Simulation summary

1. tetragonal Br6Cs2LiSb (P4/mmm): PET-OMat-S (machine-learned potential) bulk elastic modulus 13 GPa
2. monoclinic HfNbO8W2 (P2/m): r2SCAN cell volume per atom 11.7 Å³ per atom
3. α-Ge: PBEsol unit cell dimension a 5.674 Å, density ρ 5.282 g/cm^3, ⟨dNN⟩ 2.457 Å; vs lab value: a = 5.658 Å (diamond, table headed low temperature), density = 5.323 g/cm³ (at STP)
4. trigonal CrF6LiZn (P-31c): PBE+U unit cell dimension a 5.063 Å, cell length c 9.059 Å
5. tetragonal N2ScY (P4/mmm), +1.8% shear, axes [001] and [110]: PBEsol strain energy 1.818 meV/atom, σ_shear 2.538 GPa
6. tetragonal Ge3PbSi2 (I-4m2): PBE (remark: doubtful: it includes the strain energy of another functional's geometry) enthalpy of formation 0.18 eV/atom
7. cubic BiO6Pb2Ta (Fm-3m): PBE me* 0.34 m_e
8. rhombohedral Mg3O7Zn4 (R3m), R3m-ordered, unlike-pair fraction 14%: PBEsol (remark: doubtful: it includes the strain energy of another functional's geometry) E_rel (reference: R3m ordering, 29% unlike pairs) 0.689 meV/atom
9. tetragonal B2Te5 (I4/m): LDA (remark: without LO-TO splitting) highest-frequency Γ mode without LO–TO splitting 634 cm^-1
10. hexagonal Br3CdCs (P6_3/mmc): PET-OMAD-S (machine-learned potential) cell volume per atom 33.7 Å³ per atom; vs lab value: Br3CdCs (P63mc): volume = 34.87 Å³/atom (293 K, diffraction)
11. cubic AlCu (Pm-3m): RPBE (remark: doubtful: the cell is unstable against strain in DFT) C11 81.21 GPa, C12 114.4 GPa, C44 43.75 GPa
12. KBiRu2O6 (Imm2), -4.5% uniaxial strain along [001]: vdW-DF-C09 density of states N(E) averaged over approximately EF ± 0.2 eV 0.593 states/eV per atom, degree of spin polarisation around EF -11.65 %, largest single-site spin moment (m_max) 1.047 μB